DFT results

compound	space group	system	method	remark	result	expt.
Pd3Al	P4/mbm	-	DFT-LDA	-	electronic DOS in a window of about ±0.4 eV centered on the Fermi energy 0.582 states/eV per atom	-
In6TeSeF14	Cm	-	DFT-LDA	doubtful: it includes the strain energy of another functional's geometry	heat of formation -2.25 eV atom⁻¹	-
Nb10Ge7	P-31m	-	DFT (PBEsol)	-	electronic DOS in a window of about ±0.4 eV centered on the Fermi energy 0.528 states/eV per atom	-
LaBiAl2O6	Imm2	Si substitutional on Bi (Si(Bi)), 1 in 4	DFT (PBEsol)	-	substitutional energy -0.17 eV	-
LaNiO3	C2/c	(010) surface plane, 8.2 Å film	HISS	-	maximum local spin moment 1.092 μB	-
Sn5S8Se2	P-3m1	-	DD-r2SCANH	-	calculated width of the largest electronic gap close to EF 1.815 eV; calculated energy of the lowest unoccupied state relative to the highest occupied state 1.815 eV	SnS1.6Se0.4 (alloy, P-3m1): band gap 1.9 eV (300 K, piezoreflectance)
TiNb5W2Co4	I4/mmm	-	r2SCAN+rVV10	doubtful: it includes the strain energy of another functional's geometry	enthalpy of mixing ΔH_mix from the P4/mmm end members Ti3WCo2 and Nb3WCo2 -11.53 meV per atom	-
ZrNb2C2	Immm	(100) surface plane, 4.8 Å film	r2SCAN+SOC	-	electronic DOS in a window of about ±0.2 eV centered on the Fermi energy 0.717 states/eV per atom	-
Hf3ZrIr2Ga6	R3m	-	DFT (PBEsol)	-	heat of formation -0.61 eV atom⁻¹	-
AlP3	-	thin film exposing the (10-11) face, about 10 Å thick, with Ga for the outermost Al	HISS	-	calculated Eg 0.69 eV	-
Na2ThAg2Se4	C2/m	-	DFT (PBEsol)	-	reciprocal of the direction-averaged inverse hole effective mass 0.452 m₀; isotropic shear modulus μ (Hill approximation) 13.28 GPa; aggregate Young's modulus Y (VRH) 35.25 GPa; Hill-averaged Poisson ratio 0.327; aggregate compressional wave velocity VP 2.897 km/s	-
TiAuAl	Cmcm	-	DFT (PBEsol)	-	V/N 15.9 Å³ per atom	-